Crystal & Space group & Case & lab value & Functional & Calculated band gap E_g [eV] \\
\hline
ordered Hf1.5Ti1.5Al3C5 & P-3m1 & on the lattice of Hf3V3Al6C10 & - & DFT (PBE) & 0.00 \\
AlB3N4 & Pmm2 & - & - & HSE06@PBE & 4.10 \\
α-PbO2-type TiO2 & - & - & TiO2 (Pbcn): band gap 3.18 eV (powder, nanostructure, valence-loss EELS and UV-VIS diffuse reflectance) & r²SCANh & 3.92 \\
BaSrHfPbO6 & Pmm2 & - & - & DFT (PBE) & 1.39 \\
Cs2GeCl3I3 & R3m & +1.5% uniaxial strain along [0001], other dimensions held & - & hybrid DFT (HSE06) & 1.11 \\
K2NiF4-type Ca2SiO4 & I4/mmm & -1% biaxial strain in the (110) plane & - & DFT (PBEsol) & 4.29 \\
HfSc3N4 & Pm-3m & +1.5% uniaxial strain along [001] & - & revPBE & 0.00 \\
Hg3SSeTe & Imm2 & - & - & B3LYP & 0.36 \\
ordered SnTe0.5S0.5Se & - & 2D form, +1.5% biaxial strain in its plane & - & DFT-LDA & 0.00 \\
ordered Sn1.5Si1.5Ge2C & Pmm2 & +2% biaxial strain in the (100) plane & - & DFT (PBEsol) & 0.00 \\
Ge2Si4C & Cm & -3% biaxial strain in the (010) plane & - & DFT-LDA & 0.00 \\
GeSiN2O & P21 & +2% uniaxial strain along [010], other dimensions held & - & HSE06@PBE & 5.08 \\
GaAlAsP & Pm & -1.5% uniaxial strain along [010] & - & HSE06@PBE & 1.73 \\
EuAgO2 & R-3m & - & - & DFT (PBE) & 0.00 \\
ordered ReS0.25Se0.25Te1.5 & P3m1 & - & - & hybrid DFT (HSE06) & 0.00 \\
Ni3TeO6 & R3 & spins ferromagnetic & Ni3TeO6 (R3): optical gap 2.6 eV (roughly, the onset of strong interband transitions, at 4.2 and 300 K, from optical transmittance, on a single crystal) & hybrid DFT (HSE06) & 2.89 \\